{"formula": "wurtzite GaSb", "sg": "P63mc, no. 186", "xc": "PET-MAD-S 1.6 (machine-learned potential)", "formation energy [eV per atom]": -0.22, "experiment": "GaSb (F-43m): formation enthalpy -42 kJ/mol, or -0.22 eV/atom (298 K, thermochemical tables)"}
{"formula": "Al2As2GaN2Sb", "sg": "P3m1, no. 156", "case": "SL with (m, n) = (1, 1)", "xc": "PBEsol", "formation energy [eV per atom]": -0.07}
{"formula": "SSe2Sn2Te", "sg": "Cm, no. 8", "case": "SL with (m, n) = (1, 1)", "xc": "PBE+D3(BJ)", "formation energy [eV per atom]": -0.31}
{"formula": "Ag2InGaSe4", "sg": "P2221", "case": "2 + 2 superlattice", "xc": "SevenNet-0 (machine-learned potential)", "formation energy [eV per atom]": -0.44}
{"formula": "Al3As2Ga3P4", "sg": "Cm, no. 8", "case": "SL with (m, n) = (2, 2)", "xc": "PBEsol+D3(BJ)", "remark": "doubtful: it includes the strain energy of another functional's geometry", "formation energy [eV per atom]": -0.38}
{"formula": "CdS2Te2Zn3", "sg": "P3m1, no. 156", "xc": "PET-OMat-S+D3(BJ) (machine-learned potential)", "formation energy [eV per atom]": -0.49}
{"formula": "CoFeNi", "sg": "P3m1, no. 156", "xc": "PBE", "formation energy [eV per atom]": 0.03}
{"formula": "cubic perovskite F3MgRb", "sg": "Pm-3m, no. 221", "xc": "PBE", "formation energy [eV per atom]": -3.25}
{"formula": "LiRbS", "sg": "P4/nmm, no. 129", "xc": "r²SCAN", "formation energy [eV per atom]": -1.41}
{"formula": "GaO3Sc", "sg": "R3c, no. 161", "xc": "SevenNet-l3i5 (machine-learned potential)", "formation energy [eV per atom]": -2.65}
{"formula": "L10 NiPd", "case": "SL with (m, n) = (1, 1)", "xc": "revPBE", "remark": "doubtful: it includes the strain energy of another functional's geometry", "formation energy [eV per atom]": 0.07}
{"formula": "Ag3Au3InSn", "sg": "P-6m2, no. 187", "case": "SL with (m, n) = (3, 3)", "xc": "PET-OMAD-S (machine-learned potential)", "formation energy [eV per atom]": -0.08}
{"formula": "As2GaIn2Sb", "sg": "P3m1, no. 156", "xc": "PET-MAD-S 1.6 (machine-learned potential)", "formation energy [eV per atom]": -0.34}
{"formula": "As2Ga3InPSb", "sg": "Pm, no. 6", "case": "SL with (m, n) = (2, 2)", "xc": "PET-OMAD-S (machine-learned potential)", "formation energy [eV per atom]": -0.21}
{"formula": "C2SSeZr4", "sg": "P-6m2, no. 187", "case": "SL with (m, n) = (1, 1)", "xc": "r²SCAN", "formation energy [eV per atom]": -1.51}
{"formula": "NbSb4Ta", "sg": "P2/m, no. 10", "case": "SL with (m, n) = (1, 1)", "xc": "LDA", "remark": "doubtful: it includes the strain energy of another functional's geometry", "formation energy [eV per atom]": -0.27}